* YAl4N5 (space group Pmn21): r2SCAN meta-GGA computed minimum direct band gap 3.26 eV
* AgCu2SbO4 (space group No. 13): r2SCAN+rVV10 computed minimum direct band gap 0.08 eV
* germanium disulfide (space group No. 72): HSE06 hybrid DFT computed minimum direct band gap 3.26 eV
* Lu2B4O9 (space group No. 7): HSE06 hybrid DFT computed minimum direct band gap 6.93 eV
* CaMn3O4 (space group No. 31): HSE06 hybrid DFT computed minimum direct band gap 2.24 eV
* NaOsO3 (space group No. 148): HSE06 hybrid DFT computed minimum direct band gap 2.46 eV, density 6.88 g/cm³ [lab value: NaOsO3 (Pnma): band gap 0.1 eV (extrapolated to 0 K, by optical conductivity)]
* Mg7Mn5V4O16 (space group No. 99): r2SCAN+U computed minimum direct band gap 1.56 eV
* CoSnWO6 (space group No. 60): r2SCAN+U+rVV10 computed minimum direct band gap 2.32 eV
* MgSc2ZrO6 (space group R3): HSE06 hybrid DFT computed minimum direct band gap 6.30 eV
* Rb2Pt3TiI6Cl6 (space group No. 2): HSE06 hybrid DFT computed minimum direct band gap 1.58 eV, computed fundamental gap including spin–orbit effects 1.46 eV
* vanadium dioxide (space group No. 87): r2SCAN+U computed minimum direct band gap 1.09 eV
* NaAuF2 (space group R-3m): r2SCAN meta-GGA computed minimum direct band gap 3.31 eV